cubic CaZrO3 in Pm-3m
functional: r2SCAN
remark: without LO-TO splitting
highest zone-center phonon frequency: 611 cm-1

Ca2TiSnO6 in Pmm2
functional: MACE-MPA-0 (machine-learned potential)
lowest optical phonon at the zone centre (negative if imaginary): 54.97 cm⁻¹

Ba2LaTaO6 in R-3
functional: PBE
formation energy: -3.06 eV/atom

HfSiS in P4/nmm, at 6 GPa
functional: CHGNet 0.3.0 (machine-learned potential)
remark: without LO-TO splitting
highest zone-center phonon frequency: 360 cm-1

ordered Ge0.5Sn0.5O2 in F-43m
functional: r2SCAN
calculated smallest direct gap: 2.799 eV

DyNi4As2 in P42/mnm
functional: PBE
lattice constant a: 7.229 Å
lattice constant c: 3.780 Å
experiment: a = 7.239 Å (X-ray diffraction)

Cs3BrI2 in P4/mmm, +1.5% biaxial strain in the (001) plane
functional: LDA
mean electron effective mass: 0.28 m_e

linzhiite (FeSi2), +1.5% uniaxial strain along [100]
functional: LAK
density of states within about 0.2 eV of the Fermi level: 0.322 states/eV per atom
mean Fermi velocity: 2.613 10⁵ m/s
energy relative to the unstrained cell: 2.820 meV/atom
uniaxial stress, positive in tension: 4.947 GPa